When TiHf in Cm is calculated with optB86b-vdW, the density of states within about 0.2 eV of the Fermi level is 1.039 states/eV per atom.
When antifluorite lithium sulphide (-2% biaxial strain in the (001) plane) is calculated with PBEsol, the calculated band gap is 3.10 eV.
When FeCo2CSn in P4/mmm is calculated with revTPSS, the density of states within about 0.2 eV of the Fermi level is 0.468 states/eV per atom, the spin polarisation near the Fermi level is 11.72 % and the largest spin moment on one atom is 1.500 μB.
When HfZrO4 in Pc is calculated with PBE, the lattice constant a is 5.166 Å, the lattice constant b is 5.217 Å, the lattice constant c is 5.351 Å, the density is 7.795 g/cm³, the mean distance to the nearest neighbour is 2.088 Å and the β of the conventional cell is 99.66 °.
We ran PBEsol on Ti₄Si₃Ge in Fmmm and found that its density of states within about 0.4 eV of the Fermi level is 0.630 states/eV per atom.
When beta-nickel monoaluminide (+0.8% biaxial strain in the (111) plane) is calculated with EAM (force field), the volume is 11.5 Å³/atom. Measurements on unstrained NiAl (Pm-3m) find a volume of 11.96 Å³/atom (diffraction).
When Li3CaMnP3 in R-3 is calculated with PBE (remark: doubtful), the mean electron effective mass is 1.43 m_e.
When GaAgOSe in Pm is calculated with PBEsol, the density of states within about 0.2 eV of the Fermi level is 0.186 states/eV per atom.
When Co₃Pt₃Fe₂ in P4mm (+0.8% biaxial strain in the (001) plane) is calculated with MACE-MPA-0 (machine-learned potential), the volume is 13.3 Å³/atom.
When Ru3Ni in P-6m2 (+2% biaxial strain in the (0001) plane) is calculated with PBE (remark: without LO-TO splitting), the highest zone-center phonon frequency is 269 cm-1.
We ran r2SCAN on MoWTaN₃ in R3 (+4.5% biaxial strain in the (0001) plane) and found that its energy relative to the unstrained cell is 82.06 meV/atom and its mean in-plane stress, positive in tension is 26.33 GPa.
We ran rev-vdW-DF2 on ZnHgSSe in R3m and found that its volume is 24.7 Å³/atom.
We ran PBEsol on RhPt2 in P-3m1 (+1.5% biaxial strain in the (0001) plane) and found that its density of states within about 0.2 eV of the Fermi level is 1.907 states/eV per atom and its mean Fermi velocity is 3.510 10⁵ m/s.
When Bi₂ZnAlCu₁₂ in P6̄m2 (-2.4% uniaxial strain along [11-20]) is calculated with BLYP, the calculated band gap is 0.00 eV.
When VYSe₄ in P6̄m2 (on the lattice of BiVSe4) is calculated with PBE+D3(BJ), the spin polarisation near the Fermi level is 4.94 % and the largest spin moment on one atom is 0.997 μB.
We ran r2SCAN on LaLuTi2O6 in I-42m and found that its formation energy is -3.39 eV/atom.
When Zn₂HgCdS₄ in P3m1 (+1.2% biaxial strain in the (0001) plane) is calculated with SevenNet-0 (machine-learned potential), the lowest optical phonon at the zone centre (negative if imaginary) is 31.69 cm⁻¹.
We ran HSE06@PBE on ZnSnSi₂O₆ in C2/c (+2.25% biaxial strain in the (100) plane) and found that its calculated smallest direct gap is 4.299 eV.
When InGa2AlO6 in Cm (at 9 GPa) is calculated with PBE, the mean electron effective mass is 0.25 m_e.
When BiLiO₂ in P4mm is calculated with rev-vdW-DF2 (remark: without LO-TO splitting), the highest zone-center phonon frequency is 470 cm-1.
When Mo₄TiZrN₆ in P3̄m1 (+2.25% biaxial strain in the (0001) plane, other dimensions held) is calculated with PBEsol, the mean distance to the nearest neighbour is 2.185 Å, the shortest distance from Ti to its first shell of neighbours is 2.154 Å and the longest distance from Ti to its first shell of neighbours is 2.154 Å.
We ran r2SCAN+rVV10 on ZnMg₃O₄ in R3̄m and found that its shear modulus (Hill average) is 113.8 GPa, its Young's modulus (Hill average) is 280.9 GPa, its elastic constant C11 is 347.5 GPa, its elastic constant C12 is 95.72 GPa and its elastic constant C13 is 83.79 GPa.
We ran rSCAN on manganese(II) selenide (MnSe) in P6₃/mmc (+0.5% biaxial strain in the (10-10) plane) and found that its calculated smallest direct gap is 1.059 eV. In the lab, MnSe (F-43m) shows a band gap of 3.4 eV (film).
When InScN₂ in C2/m is calculated with LDA (remark: doubtful), the mean electron effective mass is 0.62 m_e.
When cubic germanium monoselenide is calculated with rev-vdW-DF2, the bulk modulus is 60 GPa. Measurements on GeSe (Pnma) find a bulk modulus of 37.9 GPa.
We ran PBEsol on zinc(II) selenide (ZnSe) (+2% biaxial strain in the (001) plane, other dimensions held) (remark: without LO-TO splitting) and found that its highest zone-center phonon frequency is 195 cm-1. Experimentally, unstrained ZnSe (zincblende, F-43m) has a highest zone-centre phonon of 207 cm⁻¹ (Raman scattering).
We ran optB88-vdW on ZrHf₄Se₁₀ in P3̄m1 (+2.4% biaxial strain in the (0001) plane, other dimensions held) and found that its hole mass (harmonic mean over directions) is 0.450 m_e.
We ran PET-MAD-S 1.6 (machine-learned potential) on TiSi₂O₆ in C2 (-1.5% biaxial strain in the (001) plane) (remark: without LO-TO splitting) and found that its highest zone-center phonon frequency is 1057 cm-1.
We ran WC+SOC on B2 CoTi in Pm-3m and found that its net magnetic moment is 0.37 μB/atom.
When CsLiNb2Se6 in R32 is calculated with PET-MAD-S 1.6 (machine-learned potential), the volume is 25.4 Å³/atom.
When Ta₂CuNaO₆ in R3 (at 2 GPa) is calculated with PBEsol, the lattice constant a is 5.316 Å, the lattice constant c is 13.78 Å, the density is 8.041 g/cm³, the mean distance to the nearest neighbour is 2.013 Å and the mean distance from the Cu site to its 3 nearest neighbours is 2.053 Å.
We ran PBEsol on HfBi₂NiO₆ in R3 and found that its volume is 13.0 Å³/atom.